rhombohedral ordered In0.25Ga0.75P0.75As0.25 (space group R3m) by HSE06 => theoretical widest gap near the Fermi level 1.172 eV, theoretical gap between filled and empty levels 1.172 eV
orthorhombic ordered Ga0.375Al0.625As (space group Pmm2) by DD-r2SCANH => theoretical widest gap near the Fermi level 2.251 eV, theoretical gap between filled and empty levels 2.251 eV
Al7P6As (space group Imm2) by MS-B86bl => theoretical widest gap near the Fermi level 1.700 eV, theoretical gap between filled and empty levels 1.700 eV
monoclinic titanium ruthenium oxide TiRuO3 (space group P21/m), substitutional Pt impurity at the Ti site, substitution level 1/8 by HSE12 (remark: doubtful) => theoretical widest gap near the Fermi level 1.698 eV
orthorhombic ordered In0.5Al0.5P0.5Sb0.5 (space group P2221) by HSE06 => theoretical widest gap near the Fermi level 0.948 eV, theoretical gap between filled and empty levels 0.948 eV
rhombohedral potassium scandium thallium iodide KScTl2I6 (space group R3), substitutional Br impurity at the I site (site 1 of 2), substitution level 1/18 by HSE06 => theoretical widest gap near the Fermi level 3.413 eV, theoretical gap between filled and empty levels 3.413 eV
tetragonal silver cadmium gallium selenide AgCd2GaSe4 (space group I-42m), substitutional Sb impurity at the Se site, substitution level 1/16 by HSE06 => theoretical widest gap near the Fermi level 0.430 eV, theoretical gap between filled and empty levels 0.430 eV, net spin moment of the cell 1 μB, largest spin moment on one atom 0.268 μB [expt.: undoped AgCd2GaSe4 (phase not stated): band gap = 1.74 eV (77 K, approximate value)]
NaCl-type tin monoselenide, substitutional Hf impurity at the Sn site, 12.5% Hf doping by r²SCAN => theoretical widest gap near the Fermi level 0.274 eV, theoretical gap between filled and empty levels 0.000 eV [expt.: undoped SnSe (orthorhombic, Pnma): band gap = 0.9 eV]
Ba2MgAs2 (space group Ibam), C substituting for As, 1 in 12 by HSE06 => theoretical widest gap near the Fermi level 1.113 eV, theoretical gap between filled and empty levels 1.113 eV, net spin moment of the cell 1 μB
tetragonal ordered Mg0.5Hg0.25Zn0.25Te (space group P-4m2), substitutional Ga impurity at the Zn site, substitution level 1/4 by HSE06 (remark: doubtful) => theoretical widest gap near the Fermi level 1.097 eV, net spin moment of the cell 0.500 μB, largest spin moment on one atom 0.136 μB
triclinic lead tin sulfide PbSn2S3 (space group P-1), neutral Sn-site vacancy (site 1 of 2), 36-atom supercell by PBEsol => theoretical widest gap near the Fermi level 0.849 eV, theoretical gap between filled and empty levels 0.000 eV
orthorhombic ordered In0.5Ga0.25Al0.25N (space group Amm2) by HSE06 => theoretical widest gap near the Fermi level 1.803 eV, theoretical gap between filled and empty levels 1.803 eV
AlN (space group F-43m), Mn substituting for Al, 1 in 27 by TASK => theoretical widest gap near the Fermi level 2.642 eV, theoretical gap between filled and empty levels 0.000 eV [expt.: undoped AlN (zinc blende, F-43m): band gap = 5.34 eV (indirect)]
monoclinic SnHfGe2O7 (space group C2), substitutional Ga impurity at the Ge site, 25% Ga doping by HSE06 => theoretical widest gap near the Fermi level 1.873 eV, theoretical gap between filled and empty levels 0.696 eV, net spin moment of the cell 1 μB, largest spin moment on one atom 0.233 μB
triclinic VS2N3Br2 (space group P-1), neutral N-site vacancy (site 1 of 3), 32-atom supercell by LDA (remark: doubtful) => theoretical widest gap near the Fermi level 0.314 eV
tetragonal zinc titanium nitride (space group I-42d), substitutional C impurity at the N site, substitution level 1/16 by r²SCAN (remark: doubtful) => theoretical widest gap near the Fermi level 1.081 eV
K2NiF4-type Ba2ZrO4, substitutional Ca impurity at the Ba site, substitution level 1/10 by r2SCAN+D3(BJ)-ATM => theoretical widest gap near the Fermi level 3.677 eV, theoretical gap between filled and empty levels 3.677 eV
orthorhombic Ru-Al compound RuAl2 (space group Fddd) by evGW0@r2SCAN => theoretical widest gap near the Fermi level 1.171 eV, theoretical gap between filled and empty levels 1.171 eV [expt.: band gap = 0.3 eV (polycrystal, 95% dense, Arrhenius fit of resistivity above 500 K)]
monoclinic PtS2O8 (space group C2/m), substitutional vanadium impurity at the Pt site, substitution level 1/4 by HSE06+D3(BJ) => theoretical widest gap near the Fermi level 2.811 eV, theoretical gap between filled and empty levels 2.811 eV, net spin moment of the cell 1 μB, largest spin moment on one atom 1.039 μB
SrAg6F8 (space group R-3), O substituting for F (7-fold site), 1 in 24 by r2SCAN+D3(BJ)-ATM => theoretical widest gap near the Fermi level 0.761 eV, theoretical gap between filled and empty levels 0.000 eV
rhombohedral manganese tungsten oxide Mn3WO6 (space group R-3), neutral Mn self-interstitial, 40-atom supercell by HSE12 (remark: not the ground state) => theoretical widest gap near the Fermi level 2.063 eV, theoretical gap between filled and empty levels 2.063 eV, net spin moment of the cell 63 μB, largest spin moment on one atom 4.417 μB
monoclinic ordered LaTa0.5Nb0.5O4 (space group C2), neutral O-site vacancy (site 2 of 4), 24-atom supercell by GW (G0W0 from PBEsol) => theoretical widest gap near the Fermi level 2.694 eV, theoretical gap between filled and empty levels 2.148 eV
NiHgF6 (space group R-3), Cd substituting for Hg, 1 in 4 by TPSS => theoretical widest gap near the Fermi level 1.457 eV, theoretical gap between filled and empty levels 1.457 eV
InGeI3 (space group Cmcm), Tl substituting for In, 1 in 6 by vdW-DF2 => theoretical widest gap near the Fermi level 1.692 eV, theoretical gap between filled and empty levels 1.692 eV